Calculations on Tl substituting for Hg (next to 4 Se) in Hg2Zn4Se5Te in P3m1 (16.7% Tl) with r2SCAN meta-GGA yield a net spin moment of the cell of 0.987 μB and a largest spin moment on one atom of 0.179 μB.
Calculations on a nanosheet of 2H epsilon-GaSe (1 layer) with HSE06@PBE yield a theoretical band gap of 2.8 eV. Measurements on GaSe (monolayer, P-6m2) find a band gap of 3.5 eV (monolayer, film, scanning tunnelling spectroscopy).
Calculations on a (11$\bar{2}$0)-oriented SnGe$_{2}$ surface in P3m1 (4.2 Å film, hydrogen-capped) with MACE-MPA-0 (machine-learned potential) yield a surface energy relative to the bulk and H2 molecules of 0.302 J/m².
With PBE0@PBE, we obtain for SnSi$_{2}$O$_{6}$ in C2 a theoretical band gap of 6.1 eV.